Simulation summary

- ZrAuGe2 in P4/nmm, (100) surface, 13.6 Å film: HSE06 hybrid DFT DOS within ~0.2 eV of E_F 0.452 states/eV per atom
- GaTaO4 in Pnc2, neutral O vacancy (next to 2 Ga and 1 Ta), 24-atom cell: HSE06 hybrid DFT calculated width of the largest electronic gap close to E_F 2.920 eV, calculated ε(lowest unoccupied) − ε(highest occupied) 2.920 eV; vs experimental value: undoped GaTaO4 (P2/c): band gap = 4.61 eV (powder, diffuse reflectance)
- K4PtP2 in R-3m, No. 166, neutral missing phosphorus atom, pure-element reservoirs, 28-atom supercell: BEEF-vdW (remark: doubtful: it includes the strain energy of another functional's geometry) formation energy E_f 1.8 eV
- Cs3F2Cl in P-3m1, No. 164, (10-10) slab, slab thickness = 15.2 Å: HISS calculated minimum vertical band gap 5.942 eV
- Ir3B2 in Fdd2, (010) surface, 12.0 Å film: HSE06 hybrid DFT DOS within ~0.2 eV of E_F 0.347 states/eV per atom
- stannite-type AZTS, tungsten-for-tin substitution, 1 in every 4 substituted: GGA-PBEsol (remark: doubtful: the moment doesn't fit the electron count, so bands are partly filled on this k-mesh) calculated width of the largest electronic gap close to E_F 0.263 eV, calculated ε(lowest unoccupied) − ε(highest occupied) 0.000 eV
- Ga2AlN3 in P31m, No. 157, silicon-for-gallium substitution (site 1 of 2), 1 in every 12 substituted: PET-OMat-S (machine-learned potential) substitution energy E_sub -1.0 eV
- V9Ir in C2/m, No. 12, (010) slab, slab thickness = 4.2 Å: r2SCAN meta-GGA WF 4.7 eV